Computed values

Calculations on SiSn (space group #186) with DFT-LDA yield a volume of 25.9 Å³/atom.
With DFT-LDA, we obtain for CsSrBr3 (space group #1) (pressure: 2 GPa) a volume of 35.9 Å³/atom.
With PBE+D3(BJ), we obtain for TaWS2Se2 (space group #156) (biaxially strained by -1.5% in the (0001) plane) a volume of 18.8 Å³/atom.
With DFT (PBE), we obtain for cubic LaScO3 a volume of 13.5 Å³/atom. Measurements on LaScO3 (Pnma) find a volume of 13.31 Å³/atom (diffraction).
With DFT-LDA, we obtain for TiZr5N6 (space group #12) a volume of 11.3 Å³/atom.
Calculations on Sn2Cu (space group #139) with DFT (PBE) yield a volume of 22.1 Å³/atom.
With PBE+U, we obtain for K2Mn3O4 (space group #15) a volume of 16.4 Å³/atom.
With DFT (PBE), we obtain for MgCr2O4 (space group #227) (remark: not the ground state) a volume of 10.7 Å³/atom. Experimentally, MgCr2O4 (Fd-3m) has a volume of 10.33 Å³/atom (diffraction).
With DFT (PBE), we obtain for Pb4SnS5 (space group #139) (pressure: 8 GPa) a volume of 23.7 Å³/atom.
Calculations on Ta3Mo3Al2C4 (space group #156) with PET-OMat-S (machine-learned potential) yield a volume of 12.9 Å³/atom.
Calculations on RuNbCN (space group #187) with WC yield a volume of 12.0 Å³/atom.
With PET-MAD-S 1.6 (machine-learned potential), we obtain for Li2MgIn (space group #225) a volume of 18.5 Å³/atom.
Calculations on HfZrNbN3 (space group P-3m1) with DFT (PBE) yield a volume of 11.5 Å³/atom.
Calculations on Nb2CrB2 (space group P4/mbm) with PET-OMat-S (machine-learned potential) yield a volume of 11.6 Å³/atom.
Calculations on wurtzite GaP (space group #186) (biaxially strained by +0.8% in the (10-10) plane) with GFN1-xTB (tight binding) yield a volume of 22.8 Å³/atom. When unstrained GaP (F-43m) is measured, the volume is 20.24 Å³/atom (diffraction).
Calculations on CdPbS2 (space group #123) (pressure: 4 GPa) with PET-OMat-S (machine-learned potential) yield a volume of 22.7 Å³/atom.